Simulation summary

HfZnN2 (space group Pna21)
functional: HSE06
calculated minimum direct energy gap: 4.31 eV
calculated SOC-corrected band gap: 3.69 eV

MoCdN2 (space group P63mc), (10-11) facet
functional: r2SCAN+rVV10
surface formation energy: 1.80 J/m^2

Ta44VB90 (space group C2/m)
functional: r2SCAN
E_f: -0.68 eV atom⁻¹

Ti7LuN8 (space group Fm-3m)
functional: r2SCAN
bulk modulus: 279 GPa

CdZn4Se5 (space group I-4)
functional: r2SCAN+rVV10
E_f: -0.80 eV atom⁻¹

SrLiAs (space group Pnma)
functional: r2SCAN
calculated electronic band gap: 1.50 eV

Zr2N2Se (space group P63/mmc)
functional: HSE06
calculated electronic band gap: 1.14 eV

CrFe4Na3O9 (space group C2/c)
functional: r2SCAN+rVV10
ρ: 3.91 g/cm³
atomization energy per atom: 4.98 eV atom⁻¹

Nb3Mo (space group P4/mmm)
functional: r2SCAN
bulk modulus: 196 GPa
measured: Nb0.75Mo0.25 (alloy, Im-3m): bulk modulus = 188.8 GPa (298 K, ultrasonic pulse superposition)

SnAc2Te (space group I41/amd)
functional: r2SCAN
degree of elongation of the equilibrium particle shape: 1
equilibrium morphology flatness: 1
mean surface energy of the equilibrium morphology: 0.53 J/m^2
formation energy of a 5-nanometer particle: -1.219 eV atom⁻¹
Wadell sphericity of the Wulff polyhedron: 0.84
{001} Wulff area fraction: 28.5 %

Mo4GdRb5O16 (space group P2/m)
functional: r2SCAN+U
ρ: 4.35 g/cm³
ΔE vs. competing phases: 2 meV per atom

Sn3MgSr3 (space group C2/m), (2 0 -1) facet
functional: r2SCAN
remark: on (20−1), N next to Sr, H to Sn
r2SCAN energy of NH3 fragments coadsorbed on neighboring sites: -0.41 eV